First-principles data

formula; symmetry; system; functional; remark; top zone-centre optical mode [cm-1]; measured
AlCuPt; Imm2, orthorhombic; -; DFT (LDA); without LO-TO splitting; 291; -
CsO; P63/mmc, hexagonal; -; DFT (PBEsol); without LO-TO splitting; 812; CsO (Immm): highest zone-centre phonon 742.5 cm⁻¹ (powder, Raman)
MoRhAl2; P4/mmm; -; DFT (PBEsol); without LO-TO splitting; 394; -
HfNRu; P3m1, trigonal; -; MACE-MPA-0 (machine-learned potential); without LO-TO splitting; 283; -
CuInSe2; R-3m, rhombohedral; -; PET-OMAD-S (machine-learned potential); without LO-TO splitting; 322; CuInSe2 (I-42d): highest zone-centre phonon 212 cm⁻¹ (unpolarised far-infrared reflectivity)
fluorite-type F2Pb; -; 5 GPa; PET-OMAD-S (machine-learned potential); without LO-TO splitting; 268; F2Pb (Fm-3m) at ambient pressure: highest zone-centre phonon 257 cm⁻¹ (300 K, Raman scattering)
NaCl-type BrLi; -; -; PET-OMAD-S (machine-learned potential); without LO-TO splitting; 175; BrLi (Fm-3m): highest zone-centre phonon 171 cm⁻¹ (film, 295 K, far-infrared transmission minimum)
Bi2CdO6; P-31m, trigonal; -; DFT (PBEsol); without LO-TO splitting; 549; -
WSiC2; R3m; -; DFT (PBEsol); without LO-TO splitting; 780; -
Ag2AuSb; P-3m1, trigonal; -; DFT (r2SCAN); without LO-TO splitting; 152; -
InAl2P2As; P3m1; -; GFN1-xTB (tight binding); without LO-TO splitting; 378; -
CsCl-type TlY; Pm-3m, cubic; -; DFT (PBEsol); without LO-TO splitting; 102; -
IrRuSi2; P4/mmm, tetragonal; -; PET-OMat-S (machine-learned potential); without LO-TO splitting; 388; -
CHfOZr; P3m1, trigonal; -; SevenNet-l3i5 (machine-learned potential); without LO-TO splitting; 651; -
Ba2O6WZn; Fm-3m, cubic; -; DFT (PBEsol); without LO-TO splitting; 810; highest zone-centre phonon 822 cm⁻¹ (powder, Raman)
KO2Sc; R-3m, rhombohedral; -; PET-OMAD-S (machine-learned potential); without LO-TO splitting; 514; -